DFT results

Within r2SCAN, Mn3GeTe4 (I-42m) (on the lattice of Cu3GeTe4) is found to have a mean distance to the nearest neighbour of 2.566 Å and a mean distance from the Mn site to its 4 nearest neighbours of 2.564 Å.

Pd$_{7}$Mo (P-6m2) was studied in EAM (force field), where its shear modulus (Hill average) equals 40.70 GPa, its Young's modulus (Hill average) equals 113.2 GPa, its elastic constant C11 equals 234.4 GPa, its elastic constant C12 equals 155.4 GPa, its elastic constant C13 equals 120.1 GPa and its elastic constant C33 equals 284.3 GPa.

Within MGGAC, cubic Rb₂LiPF₆ (Fm3̄m) (remark: doubtful) is found to have a hole mass (harmonic mean over directions) of 2.674 m_e.

Within PBEsol, NiAu$_{3}$Ta (C2/c) is found to have a calculated band gap of 0.00 eV.

CdGeCl6 (R-3) (on the lattice of CdSnCl6) was studied in mBEEF, where its mean electron mass equals 0.59 m_e.

Within SevenNet-l3i5 (machine-learned potential), TaYMgCaO$_{6}$ (F-43m) (remark: without LO-TO splitting) is found to have a top optical phonon of 866 cm-1.

RbScHf2O6 (P4/mmm) (on the lattice of RbAlHf2O6) was studied in PBEsol, where its mean distance to the nearest neighbour equals 2.098 Å and its mean distance from the Sc site to its 4 nearest neighbours equals 1.985 Å.

Y₃MnAl₃SiGe (P6̄, hexagonal) (spins alternating (10-11) planes) was studied in HISS, where its density of states within about 0.4 eV of the Fermi level equals 0.238 states/eV per atom and its largest spin moment on one atom equals 3.879 μB.

Within SevenNet-0 (machine-learned potential), AgBaPSe$_{4}$ (I-4) (remark: without LO-TO splitting) is found to have a top optical phonon of 369 cm-1.

Within r2SCAN, Mo$_{5}$Nb$_{4}$Ti (P4/mmm) is found to have a volume of 16.5 Å³/atom.

Within PBEsol, MnPd3Zn4 (P4/mmm) (+2% biaxial strain in the (001) plane) is found to have a density of states within about 0.2 eV of the Fermi level of 0.401 states/eV per atom, a spin polarisation near the Fermi level of -19.30 %, a largest spin moment on one atom of 3.128 μB, an energy relative to the unstrained cell of 3.403 meV/atom and a mean in-plane stress, positive in tension of 2.211 GPa.

Within PET-MAD-S 1.6 (machine-learned potential), SrMgPd2Zn (I-4m2) is found to have a shear modulus (Hill average) of 23.33 GPa, a Young's modulus (Hill average) of 62.54 GPa, an elastic constant C11 of 85.41 GPa, an elastic constant C12 of 44.20 GPa, an elastic constant C13 of 57.96 GPa and an elastic constant C33 of 108.0 GPa.

Bi$_{3}$SbS$_{3}$Te$_{3}$ (Pm) was studied in HSE06, where its calculated band gap equals 0.81 eV.

Fe$_{5}$Si$_{7}$ (I4mm) (-1% equibiaxial strain in (001)) was studied in r2SCAN, where its net moment equals 0.44 μB/atom.

Within RPA@r²SCAN, HfTi3P2 (I4mm) is found to have an energy of formation of -1.07 eV/atom.

Within HSE06, AgCdHgBSe₄ (I4̄, tetragonal) (+3% uniaxial strain along [100], other dimensions held) is found to have a mean distance to the nearest neighbour of 2.318 Å, a shortest distance from Cd to its first shell of neighbours of 2.676 Å and a longest distance from Cd to its first shell of neighbours of 2.680 Å.

TaP (I41md) (+1.5% biaxial strain in the (100) plane) was studied in r2SCAN (remark: doubtful: two programs disagree under PBEsol), where its extinction coefficient at 589 nm equals 2.218.

Within PBEsol, ZnRh$_{4}$Zr$_{2}$Y (R-3m) is found to have an energy of formation of -0.72 eV/atom.

When AlLiO2 (P41212) is measured, the volume is 10.52 Å³/atom (diffraction). AlLiO$_{2}$ (P6$_{3}$/mmc) was studied in rigid-ion Morse (force field), where its volume equals 9.9 Å³/atom.

Mg$_{7}$HgS$_{6}$Se$_{2}$ (P3m1) was studied in r²SCANh, where its calculated smallest direct gap equals 2.401 eV.

Within r2SCAN, Sn$_{3}$Si$_{2}$ (Imma) is found to have a density of states within about 0.2 eV of the Fermi level of 0.034 states/eV per atom.

Within BEEF-vdW, C$_{6}$Cl$_{4}$S$_{6}$Fe$_{2}$ (C2/m) (P = 2 GPa) is found to have a volume of 23.7 Å³/atom.

Ta4Nb3 (P6/mmm) was studied in PBEsol, where its energy of formation equals 0.15 eV/atom.

Within r²SCAN+D3(BJ), La2Te2S (R-3m) is found to have an energy of formation of -1.90 eV/atom.

Ge$_{3}$Cl$_{8}$ (F-43c) (P = 2 GPa) was studied in HSE06+D3(BJ), where its volume equals 25.7 Å³/atom.

Within MACE-MPA-0 (machine-learned potential), Al$_{4}$AuCo$_{2}$ (Imm2) (remark: doubtful: it relaxed to a cell whose proportions differ from the given one's by over 8%) is found to have a lowest optical phonon at the zone centre (negative if imaginary) of 63.41 cm⁻¹.

Within LDA, VCo (Pm-3m) (+1.5% uniaxial strain along [111]) is found to have a volume of 11.3 Å³/atom.

Within mBEEF, Pb$_{2}$Zr$_{3}$HfAs$_{2}$ (P-6m2) (remark: doubtful: it includes the strain energy of another functional's geometry) is found to have an energy relative to the P3m1 order of -0.052 meV/atom.

Within GW (G0W0 from PBE), Zn$_{3}$Cd$_{2}$MgS$_{6}$ (P3m1) is found to have a calculated band gap of 2.49 eV.

Within HSE06+D3(BJ), SrClI (C2/m) is found to have a mean electron mass of 0.33 m_e.

Al$_{2}$RhIr$_{2}$MnZr$_{2}$ (P-4m2) was studied in HSE06, where its energy of formation equals -0.83 eV/atom.

CS$_{2}$ (Pbcn) was studied in rev-vdW-DF2 (remark: doubtful), where its mean electron mass equals 1.32 m_e.